| formula | space group | case | expt. | functional | result |
|---|---|---|---|---|---|
| triclinic MgBi$_4$O$_8$ | P$\bar{1}$, triclinic | under biaxial strain of -2% in the (001) plane | - | hybrid DFT (HSE06) | length of lattice vector a 6.147 angstrom; unit-cell edge length b 6.122 angstrom; c 6.529 angstrom; mass density 8.498 g/cc; mean nearest-neighbor separation 2.121 angstrom; shortest O nearest-neighbour distance 2.061 angstrom |
| trigonal InGeGaTe$_3$ | P3m1, trigonal | - | - | DFT (r2SCAN) | length of lattice vector a 4.290 angstrom; c 10.41 angstrom; mass density 6.404 g/cc; mean nearest-neighbor separation 2.988 angstrom |
| trigonal ordered MoS$_{0.75}$Se$_{0.25}$Te | P3m1, trigonal | under biaxial strain of +0.8% in the (0001) plane | - | r²SCAN+rVV10 | length of lattice vector a 3.388 angstrom; c 26.71 angstrom; mass density 6.685 g/cc; mean nearest-neighbor separation 2.585 angstrom; shortest S nearest-neighbour distance 2.452 angstrom; longest S bond length in the first coordination shell 2.460 angstrom |
| orthorhombic PdNi$_2$AgSn$_2$ | Cmmm, orthorhombic | under biaxial strain of +2.4% in the (100) plane | - | DFT (r2SCAN) | length of lattice vector a 5.344 angstrom; unit-cell edge length b 9.513 angstrom; c 4.303 angstrom; mass density 8.640 g/cc; mean nearest-neighbor separation 2.645 angstrom; shortest Pd nearest-neighbour distance 2.672 angstrom |
| monoclinic strontium cyanamide | C2/m, monoclinic | - | - | DFT (r2SCAN) | length of lattice vector a 6.885 angstrom; unit-cell edge length b 3.975 angstrom; c 5.539 angstrom; mass density 3.072 g/cc; mean nearest-neighbor separation 1.582 angstrom; mean bond length at the Sr site for 6-fold coordination 2.632 angstrom |
| cubic MgRuIrSn | F$\bar{4}$3m, cubic | - | - | DFT (r2SCAN) | length of lattice vector a 6.288 angstrom; mass density 11.66 g/cc; mean nearest-neighbor separation 2.723 angstrom |
| orthorhombic Rb$_2$TlPO$_4$ | Imm2, orthorhombic | - | - | DFT (r2SCAN) | length of lattice vector a 5.825 angstrom; unit-cell edge length b 8.320 angstrom; c 6.246 angstrom; mass density 5.159 g/cc; mean nearest-neighbor separation 1.974 angstrom |
| SrAl2C2 | P-3m1 | - | - | DFT (r2SCAN) | length of lattice vector a 3.519 angstrom; c 6.587 angstrom; mass density 3.894 g/cc; mean nearest-neighbor separation 2.237 angstrom |
| rock-salt lead telluride | - | +3.6% uniaxial strain parallel to [111] | unstrained PbTe (Fm-3m): a = 6.46 Å (single crystal, 300 K), density = 8.16 g/cm³ (300 K) | DFT (r2SCAN) | length of lattice vector a 6.564 angstrom; mass density 7.874 g/cc; mean nearest-neighbor separation 3.282 angstrom; shortest Pb nearest-neighbour distance 3.282 angstrom; longest Pb bond length in the first coordination shell 3.282 angstrom; mean ε$_{trans}$ -1.163 % |
| tetragonal Rh$_3$CuAl$_2$ | P4/mmm, tetragonal | - | - | DFT (r2SCAN) | length of lattice vector a 2.965 angstrom; c 8.893 angstrom; mass density 9.052 g/cc; mean nearest-neighbor separation 2.544 angstrom |
| orthorhombic MgZr$_3$N | Pmmm, orthorhombic | -2.4% uniaxial strain parallel to [100] | - | DFT (r2SCAN) | length of lattice vector a 3.250 angstrom; unit-cell edge length b 4.451 angstrom; c 6.511 angstrom; mass density 5.500 g/cc; mean nearest-neighbor separation 2.433 angstrom; shortest N nearest-neighbour distance 2.225 angstrom |
| rhombohedral calcium stannate | R$\bar{3}$, rhombohedral | under biaxial strain of -1% in the (0001) plane | unstrained CaSnO3 (R-3): a = 5.487, c = 15.287 Å (diffraction); unstrained CaSnO3 (perovskite type, Pnma): density = 5.572 g/cm³ (X-ray cell volume) | DFT (r2SCAN) | length of lattice vector a 5.447 angstrom; c 15.44 angstrom; mass density 5.193 g/cc; mean nearest-neighbor separation 2.092 angstrom; shortest O nearest-neighbour distance 2.046 angstrom; longest O bond length in the first coordination shell 2.453 angstrom |
| tetragonal ordered Rb$_2$S$_{0.5}$Se$_{0.5}$ | P4/mmm, tetragonal | under biaxial strain of +0.5% in the (001) plane | - | DFT (r2SCAN) | length of lattice vector a 5.617 angstrom; c 7.890 angstrom; mass density 3.021 g/cc; mean nearest-neighbor separation 3.411 angstrom; shortest Rb nearest-neighbour distance 3.401 angstrom; longest Rb bond length in the first coordination shell 4.054 angstrom |
| trigonal YbMn$_2$Sb$_2$ | P$\bar{3}$m1, trigonal | - | a = 4.522, c = 7.439 Å (diffraction) | DFT (PBEsol) | length of lattice vector a 4.338 angstrom; mass density 7.534 g/cc; mean nearest-neighbor separation 2.693 angstrom |
| Ca2AlTaO6 | R-3 | - | - | DFT (PBEsol) | length of lattice vector a 5.399 angstrom; c 13.13 angstrom; mass density 5.771 g/cc; mean nearest-neighbor separation 1.997 angstrom |
| monoclinic Co$_2$Al$_2$Si | C2/m, monoclinic | - | - | DFT (r2SCAN) | length of lattice vector a 6.691 angstrom; unit-cell edge length b 3.860 angstrom; c 4.904 angstrom; mass density 5.243 g/cc; mean nearest-neighbor separation 2.366 angstrom; mean bond length at the Si site for 6-fold coordination 2.330 angstrom |
| hexagonal gold(I) cyanide | P6mm, hexagonal | - | a = 3.41, c = 5.1 Å, density = 7.14 g/cm³ (hexagonal) | HSE06+D3 | length of lattice vector a 3.550 angstrom; c 5.070 angstrom; mass density 6.691 g/cc; mean nearest-neighbor separation 1.414 angstrom |
| CdZn7Se2Te6 | Pmm2 | - | - | DFT (r2SCAN) | length of lattice vector a 4.286 angstrom; unit-cell edge length b 8.584 angstrom; c 12.09 angstrom; mass density 5.575 g/cc; mean nearest-neighbor separation 2.596 angstrom; shortest Cd nearest-neighbour distance 2.781 angstrom |
| rhombohedral ordered Sc$_{0.5}$Al$_{0.5}$N | R$\bar{3}$m, rhombohedral | 8 GPa | - | DFT (r2SCAN) | length of lattice vector a 3.008 angstrom; c 14.62 angstrom; mass density 4.348 g/cc; mean nearest-neighbor separation 2.093 angstrom; shortest N nearest-neighbour distance 2.063 angstrom; longest N bond length in the first coordination shell 2.183 angstrom |
| orthorhombic Y$_2$ZrScP$_2$ | Immm, orthorhombic | under biaxial strain of -0.8% in the (001) plane | - | DFT (r2SCAN) | length of lattice vector a 3.987 angstrom; unit-cell edge length b 4.011 angstrom; c 15.47 angstrom; mass density 5.045 g/cc; mean nearest-neighbor separation 2.860 angstrom; shortest Sc nearest-neighbour distance 2.828 angstrom |
| rhombohedral AlBN$_2$ | R3m, rhombohedral | -0.75% uniaxial strain parallel to [0001] | - | DFT (r2SCAN) | length of lattice vector a 2.851 angstrom; c 27.69 angstrom; mass density 3.364 g/cc; mean nearest-neighbor separation 1.649 angstrom; shortest Al nearest-neighbour distance 1.796 angstrom; longest Al bond length in the first coordination shell 1.863 angstrom |
| orthorhombic SrTaNO$_2$ | Ima2, orthorhombic | - | - | DFT (r2SCAN) | length of lattice vector a 5.714 angstrom; unit-cell edge length b 5.743 angstrom; c 7.978 angstrom; mass density 7.981 g/cc; mean nearest-neighbor separation 2.122 angstrom |
| trigonal TiSn$_3$S$_3$Se$_5$ | P3m1, trigonal | -0.8% uniaxial strain parallel to [1$\bar{1}$00] | - | rVV10 | length of lattice vector a 3.766 angstrom; c 24.03 angstrom; mass density 5.013 g/cc; mean nearest-neighbor separation 2.640 angstrom; shortest S nearest-neighbour distance 2.431 angstrom; longest S bond length in the first coordination shell 2.645 angstrom |
| trigonal TaMoS$_3$Te | P3m1, trigonal | under biaxial strain of +1% in the (0001) plane | - | r²SCAN+D3(BJ) | length of lattice vector a 3.353 angstrom; c 12.74 angstrom; mass density 6.702 g/cc; mean nearest-neighbor separation 2.499 angstrom; shortest S nearest-neighbour distance 2.435 angstrom; longest S bond length in the first coordination shell 2.449 angstrom |
| Ti6In2N | P4/mmm | - | - | DFT (PBEsol) | length of lattice vector a 4.138 angstrom; c 8.232 angstrom; mass density 6.253 g/cc; mean nearest-neighbor separation 2.447 angstrom |
| perovskite KMgF3 | Pm-3m | - | a = 3.986 Å (diffraction), density = 3.188 g/cm³ (cubic perovskite, 293 K, X-ray density) | DFT (PBEsol) | length of lattice vector a 3.988 angstrom; mass density 3.151 g/cc; mean nearest-neighbor separation 2.159 angstrom; mean bond length at the Mg site for 6-fold coordination 1.994 angstrom |
| tetragonal PtRhB$_2$ | I$\bar{4}$m2, tetragonal | - | - | DFT (r2SCAN) | length of lattice vector a 3.783 angstrom; c 7.479 angstrom; mass density 9.917 g/cc; mean nearest-neighbor separation 1.934 angstrom; shortest Pt nearest-neighbour distance 2.143 angstrom; longest Pt bond length in the first coordination shell 2.143 angstrom |
| hexagonal Ti$_2$CuAg$_3$ | P$\bar{6}$m2, hexagonal | under biaxial strain of -0.75% in the (11$\bar{2}$0) plane | - | DFT (r2SCAN) | length of lattice vector a 4.539 angstrom; c 5.286 angstrom; mass density 8.444 g/cc; mean nearest-neighbor separation 2.591 angstrom; shortest Cu nearest-neighbour distance 2.620 angstrom; longest Cu bond length in the first coordination shell 2.933 angstrom |
| tetragonal SbSO | I4/mmm, tetragonal | - | - | DFT (r2SCAN) | length of lattice vector a 3.824 angstrom; c 14.34 angstrom; mass density 5.380 g/cc; mean nearest-neighbor separation 2.201 angstrom |
| orthorhombic ordered WIn$_{0.5}$Ga$_{0.5}$O$_4$ | Imm2, orthorhombic | - | - | DFT (r2SCAN) | length of lattice vector a 6.594 angstrom; unit-cell edge length b 6.595 angstrom; c 6.250 angstrom; mass density 8.312 g/cc; mean nearest-neighbor separation 1.959 angstrom; shortest O nearest-neighbour distance 1.909 angstrom |
| Mg2ZnO3 | P3m1 | at 12 GPa | - | DFT (r2SCAN) | length of lattice vector a 3.393 angstrom; c 12.43 angstrom; mass density 4.340 g/cc; mean nearest-neighbor separation 1.959 angstrom; shortest Mg nearest-neighbour distance 1.959 angstrom; longest Mg bond length in the first coordination shell 2.084 angstrom |
| rhombohedral Mg$_4$SnSe$_2$Te$_3$ | R3m, rhombohedral | under biaxial strain of +2% in the (0001) plane | - | DFT (r2SCAN) | length of lattice vector a 4.211 angstrom; c 50.57 angstrom; mass density 4.854 g/cc; mean nearest-neighbor separation 2.931 angstrom; shortest Te nearest-neighbour distance 2.958 angstrom; longest Te bond length in the first coordination shell 3.151 angstrom |